Calculated properties

tetragonal Ba₂PtSe [P4/mmm, No. 123] | TM | E_form -1.2 eV/atom
tetragonal Sc₂O₂ClBr [P4mm, No. 99] | PBEsol | C33 13.34 GPa | C44 4.30 GPa | Hill-averaged Poisson ratio 0.240
Ni2CuAl [P4/mmm] | LDA | E_form -0.4 eV/atom; vs experiment: Ni2CuAl (alloy, Pm-3m): formation enthalpy -155.6 kJ/mol (high-temperature direct reaction calorimetry)
tetragonal ordered Rb₁.₅K₀.₅S [P-4m2, No. 115] | r2SCAN | directional harmonic mean hole mass ⟨1/mh*⟩⁻¹ 2.787 m₀
Sc2InAlN4 [R-3m] | PET-OMAD-S (machine-learned potential) | GH 116.0 GPa | isotropic Young's modulus in the Voigt–Reuss–Hill (VRH) scheme 292.7 GPa | C11 385.0 GPa | C12 125.8 GPa | C13 102.3 GPa | C33 409.4 GPa
chalcopyrite MgSnAs₂ | PBE0@PBE | computed bandgap energy 1.8 eV
rhombohedral InAl₄AsSb₄ [R3m, No. 160], +1.5% uniaxial strain along [11-20] | HSE06 | computed minimum direct band gap 0.461 eV
tetragonal BaSrW₂O₈ [I-4m2, No. 119] | N12 (remark: without LO-TO splitting) | highest-frequency Γ mode without LO–TO splitting 965 1/cm
Fe4Ni5 [I4/mmm] | MACE-MPA-0 (machine-learned potential) | GH 77.72 GPa | isotropic Young's modulus in the Voigt–Reuss–Hill (VRH) scheme 203.9 GPa | C11 302.0 GPa | C12 85.08 GPa | C13 154.6 GPa | C33 235.3 GPa
tetragonal Cu₂Ag₂Al [I4/mmm, No. 139] | r2SCAN+SOC | atomic volume 14 Å³/atom
monoclinic In₂Ga₂S₅Se [C2, No. 5], -1.5% uniaxial strain along [100] | MACE-MPA-0 (machine-learned potential) | strain-induced change in total energy 0.954 meV/atom | longitudinal stress in uniaxial tension (+) or compression (−) -0.962 GPa
tetragonal lanthanum vanadate [I4₁/amd, No. 141], +3% uniaxial strain along [001] | PBEsol | strain-induced change in total energy 9.054 meV/atom | longitudinal stress in uniaxial tension (+) or compression (−) 6.348 GPa
Cs2RbMg3H9 [R-3m] | PBEsol (remark: without LO-TO splitting) | highest-frequency Γ mode without LO–TO splitting 1277 1/cm
Li2O [Fm-3m], +1.5% uniaxial strain along [001] | HSE06 (remark: without LO-TO splitting) | highest-frequency Γ mode without LO–TO splitting 543 1/cm; vs experiment: unstrained Li2O (antifluorite, Fm-3m): highest zone-centre phonon 520 cm⁻¹ (powder, Raman spectroscopy)
rhombohedral selenium [R-3, No. 148] | PBEsol+D3(BJ) | atomic volume 23 Å³/atom; vs experiment: volume 27.51 Å³/atom (diffraction)
tetragonal InAl₂P₂As [I-4m2, No. 119] | HSE06 (remark: without LO-TO splitting) | highest-frequency Γ mode without LO–TO splitting 433 1/cm